First-principles data

Formula; Space group; Case; Theory; Average volume per atom [A^3/atom]; expt.
In₆Zr₉N₁₃; P-3m1; -; DFT (r2SCAN); 15; -
Rb₂Zn₂ThSe₃S₂; Cmcm; -; DFT (r2SCAN); 29; -
CaTl2Sb2; R-3m; -; DFT (r2SCAN); 34; -
Na₃V₅O₁₄; P31m; -; DFT (r2SCAN); 14; -
cesium ditungstate; P-1; -; r²SCAN+U+rVV10; 17; -
In₁₃Ga₃Sb₂₂; P3m1; NSP calculation; r²SCAN+rVV10; 33; -
SrTa2O6; Aea2; -; hybrid DFT (HSE06); 13; SrTa2O6 (Pnma): volume 13.12 Å³/atom (diffraction)
SnNb6O16; C2/c; -; DFT (r2SCAN); 12; -